First-principles data

| Crystal | Symmetry | Case | Functional | Remark | Result | observed |
|---|---|---|---|---|---|---|
| HfSnS2Se2 | P3m1, No. 156 | +3% biaxial strain in (0001), no Poisson relaxation | LDA | - | theoretical bandgap energy 0.48 eV | - |
| PbSi3C4 | P3m1, No. 156 | - | revTPSS | doubtful: the gap is so narrow that the bands may be inverted | directional harmonic mean hole mass ⟨1/mh*⟩⁻¹ 0.562 m0 | - |
| ordered Sn0.5Si0.5O2 | Cmmm, No. 65 | (010) plane strained biaxially by -0.75% | PBEsol | - | V/N 9.8 Å^3/atom | - |
| Cd2Mg6S5Se3 | P3m1, No. 156 | (0001) plane strained biaxially by -1.5% | PBE+D3(BJ) | - | directional harmonic mean hole mass ⟨1/mh*⟩⁻¹ 0.442 m0 | - |
| TaV2MoSe6 | R3, No. 146 | - | LDA | doubtful | DOS near EF (about ±0.2 eV) 0.691 states/eV per atom; degree of spin polarisation around EF 22.14 %; largest atomic spin magnetic moment 1.456 μB | - |
| V | Im-3m, No. 229 | - | PW91 | - | V/N 13.5 Å^3/atom | volume = 13.85 Å³/atom (300 K, diffraction) |
| ZrHf2Nb2N5 | Imm2, No. 44 | - | PBE | - | V/N 11.5 Å^3/atom | - |
| ZrGeSi2O8 | C2, No. 5 | - | PBEsol | doubtful | directional harmonic mean hole mass ⟨1/mh*⟩⁻¹ 3.421 m0 | - |
| CdHg2Se3 | C222, No. 21 | - | PBEsol | - | V/N 29.3 Å^3/atom | - |
| Si3H | P-3m1 | +2% biaxial strain in the (0001) plane | PBEsol0 | - | theoretical smallest direct gap 2.484 eV | - |
| Fe5Pt2Ni3 | P4/mmm | +0.5% biaxial strain in the (001) plane | PBEsol | - | magnetization M 1.61 μB/atom | - |
| TiPb2NbO6 | Pmm2, No. 25 | - | PBEsol | - | DOS near EF (about ±0.2 eV) 0.244 states/eV per atom | - |
| 1T-HfSe2 | P-3m1, No. 164 | - | r2SCAN | doubtful: it includes the strain energy of another functional's geometry | formation energy -1.55 eV per atom | - |
| Hf2Zr2C3N | R-3m | -1.2% biaxial strain in the (0001) plane | SevenNet-l3i5 (machine-learned potential) | - | V/N 12.5 Å^3/atom | - |
| Ge3ZrO8 | P-4m2, No. 115 | lattice parameters set to Hf3ZrO8 values | r2SCAN | - | mean NN distance 1.964 Å; average Ge-site bond length (4 nearest neighbors) 1.951 Å | - |
| rock-salt NaBr | Fm-3m | - | HSE06 | - | theoretical smallest direct gap 5.275 eV | band gap = 7.5 eV (rock-salt, approximate) |
| ordered Mg0.25Zn0.75O | Cm, No. 8 | - | SevenNet-l3i5+D3(BJ) (machine-learned potential) | - | V/N 12.1 Å^3/atom | - |
| MgCdSn2O6 | R3 | - | GW (G₀W₀@PBE) | - | theoretical bandgap energy 3.22 eV | - |
| NaCuCl2 | P4/mmm, No. 123 | - | PW91 | - | V/N 19.5 Å^3/atom | - |
| hcp Co | P6_3/mmc, No. 194 | uniaxial strain ε = -1% along [0001] | LDA | - | magnetization M 1.51 μB/atom | unstrained Co (P63/mmc): saturation moment per atom = 1.72 μB (bulk) |
| BaSrZr2O6 | P4/mmm | P4/mmm order with 33% unlike pairs | HSE06@PBE | - | theoretical bandgap energy 5.12 eV | - |
| HgTe | P6422 | - | Stillinger-Weber (force field) | without LO-TO splitting | highest Γ-point phonon frequency 156 cm⁻¹ | HgTe (zinc blende, F-43m): highest zone-centre phonon = 116 cm⁻¹ (film, 1.5 K, resonant Raman scattering) |
| Sc4Al3N7 | Immm | -2.4% biaxial strain in the (001) plane | MACE-MPA-0 (machine-learned potential) | - | energy difference ΔE with respect to the unstrained lattice 19.23 meV atom⁻¹; mean in-plane stress σ∥ (positive = tensile) -12.93 GPa | - |
| PtPd2NiSi4 | Pm, No. 6 | uniaxial strain ε = +2% along [010] | PET-OMAD-S (machine-learned potential) | - | energy difference ΔE with respect to the unstrained lattice 1.525 meV atom⁻¹; uniaxial normal stress (compression negative) 1.787 GPa | - |